Computed values

[r2SCAN] SrSc3As3 (P4/mmm, #123) (remark: the magnetic order is undecided): maximum on-site magnetic moment = 0.08 μ_B, μ_0M_s = 0.01 T, spin polarization ratio at the Fermi energy (absolute value) = 28 %
[the learned potential PET-MAD, at its own relaxed structure and not DFT's] AgCuSbO4 (P-1): equilibrium volume predicted by a machine-learned interatomic potential = 14.50 Å³ per atom, E_f (MLIP energies, MLIP-relaxed geometries) = -0.901 eV per atom, energy relative to competing phases from a machine-learning potential at its own optimized geometries = 112 meV per atom
[r2SCAN+DMFT at 600 K with a fixed double counting, paramagnetic] CrTiN2 (R-3m, #166), double counting: fixed, bands: r2scan, kelvin: 600: paramagnetic DMFT band gap = 0.0 eV, largest PM-state long-lived site magnetic moment along one axis calculated with DMFT = 1.76 μ_B, largest instantaneous local magnetic moment along one axis from DMFT = 2.35 μ_B
[r2SCAN] Ti4Mn2Al (R-3m, #166) (remark: the magnetic order is undecided): maximum on-site magnetic moment = 3.55 μ_B, μ_0M_s = 0.00 T, spin polarization ratio at the Fermi energy (absolute value) = 0.00 %, energy advantage of parallel spin alignment over the best alternative arrangement = -3 meV per magnetic atom
[r2SCAN+U] (001) Mn2MoF7 surface (P21, #4): γ_surf = 0.41 J/m^2
[r2SCAN] Al2O3 (P4/m): magnetic moment = 0.00 Bohr magnetons per atom
[r2SCAN] AlCr2V4N7 (R-3m, #166), no spin: modulus of elasticity in shear = 238 GPa, modulus of elasticity = 581 GPa
[r2SCAN+rVV10] GeMo2O7 (C2/c, #15): V/N = 10.7 Å³ per atom
[r2SCAN+rVV10] NbNiAs2 (P63/mmc, #194), no spin: V/N = 15.6 Å³ per atom; vs measured: NbNiAs2 (Pnma): volume = 15.42 Å³/atom (diffraction)
[the RPA on the volume (on r2SCAN's orbitals)] MgAl2B28 (P1, #1): RPA equilibrium volume = 7.85 Å³ per atom
[r2SCAN] Y2AgIn2 (C2/m): formation energy = -0.52 eV per atom
[r2SCAN+D4] GaSbSe (P3m1, #156): modulus of elasticity in shear = 22 GPa, modulus of elasticity = 57 GPa